Calculated properties

Ta4NiCo (I422) by r2SCAN => energy of formation -0.22 eV/atom
TiNbVBi (I4/mmm, #139), biaxial ε∥ = +1%, (100) plane by optB88-vdW => calculated band gap 0.00 eV
CrCuTe4 (P2/m) by MACE-MPA-0 (machine-learned potential) (remark: without LO-TO splitting) => top optical phonon 207 cm-1
CuNi3In4 (Im-3m, #229) by r2SCAN => lowest optical phonon at the zone centre (negative if imaginary) 30.20 cm⁻¹
Mo2SSe2Te (R3m, #160), biaxial ε∥ = +1.2%, (0001) plane by r²SCAN+D3(BJ)-ATM => volume 21.4 Å³/atom
tetragonal BaO2 by r2SCAN => volume 16.6 Å³/atom; vs experimental value: volume = 16.52 Å³/atom (diffraction)
WMo3Se7Te (P3m1), at 4.5 GPa by LDA => calculated smallest direct gap 1.179 eV
Nb4InB2P (P-6m2) by PBEsol (remark: without LO-TO splitting) => top optical phonon 640 cm-1
ordered Cd0.75Hg0.25Te (R3m, #160) by DD-r²SCANH => calculated smallest direct gap 1.032 eV; vs experimental value: Cd0.75Hg0.25Te (alloy, F-43m): optical gap = 1.15 eV (film, electrodeposited as x = 0.72, annealed at 300 C with Hg loss, optical absorption)
Nb2VMo (Fm-3m, #225) by MS0 => calculated band gap 0.00 eV
tetragonal ZrO2, ε_[001] = -1%, uniaxial by MS-B86bl => calculated band gap 4.32 eV; vs experimental value: unstrained ZrO2 (tetragonal, P42/nmc): band gap = 5.8 eV
Fe6MnPdB4 (Amm2, #38) by r2SCAN => volume 9.6 Å³/atom
BaTiO3 (R-3) by r2SCAN => calculated smallest direct gap 3.986 eV; vs experimental value: BaTiO3 (P4mm): smallest direct gap = 3.05 eV (298 K, optical absorption)
AlAsO4 (P3121, #152), biaxial ε∥ = -0.75%, (0001) plane by HSE06 => calculated band gap 6.33 eV
In4NP2As (R3m, #160), under 8 GPa pressure by r2SCAN => density of states within about 0.2 eV of the Fermi level 0.063 states/eV per atom
TiCu5 (Cmmm) by r²SCAN+rVV10 => volume 12.2 Å³/atom
Rb2BeO2 (I4/mmm, #139) by BEEF-vdW => energy of formation -1.82 eV/atom
B5P2AsBi2 (C2, #5), under 20 GPa pressure by HSE06 => calculated band gap 1.47 eV
Zr8Ni3Ge (P422, #89) by PET-OMat-S (machine-learned potential) => elastic constant C44 36.62 GPa, Poisson's ratio (Hill average) 0.390, longitudinal speed of sound in a polycrystal 4.542 km/s, transverse speed of sound in a polycrystal 1.926 km/s, elastic Debye temperature 243.6 K
HfNbCu (P4/nmm, #129) by PET-OMat-S (machine-learned potential) => volume 17.4 Å³/atom
ordered Mo2.5W0.5Pt (C2/m, #12) by r²SCAN+SOC (remark: doubtful: it includes the strain energy of another functional's geometry) => energy of mixing from Mo3Pt and W3Pt in the P2/m structure -2.467 meV/atom
2H-MoTe2 (P63/mmc, #194), ε_[11-20] = +2%, uniaxial by r²SCAN+rVV10 => lattice constant c 14.15 Å, density 7.458 g/cm³, mean distance to the nearest neighbour 2.718 Å, shortest distance from Mo to its first shell of neighbours 2.718 Å, longest distance from Mo to its first shell of neighbours 2.735 Å, mean transverse strain -0.452 %; vs experimental value: unstrained MoTe2 (2H, P63/mmc): a = 3.519, c = 13.964 Å (slightly Te-deficient, MoTe2-x with x 0.01 to 0.1); unstrained MoTe2 (P63/mmc): density = 7780 kg/m³
Cd5HgSe4Te2 (P3m1) by PET-OMat-S (machine-learned potential) => shear modulus (Hill average) 14.08 GPa, Young's modulus (Hill average) 37.80 GPa, elastic constant C11 59.66 GPa, elastic constant C12 32.43 GPa, elastic constant C13 26.92 GPa, elastic constant C33 66.84 GPa
InVO4 (Cmcm) by r2SCAN (remark: without LO-TO splitting) => top optical phonon 943 cm-1; vs experimental value: highest zone-centre phonon = 918 cm⁻¹ (Raman)